Computed values

At the PBE+rVV10L+U level, wurtzite ZnS (space group P63mc) (at 16 GPa) shows a mean atomic volume of 16.3 A^3/atom. In the lab, ZnS (P63mc) at ambient pressure shows a volume of 19.81 Å³/atom (diffraction).
According to EAM (force field), TiMo3 (space group Cmmm) has a mean atomic volume of 16.0 A^3/atom.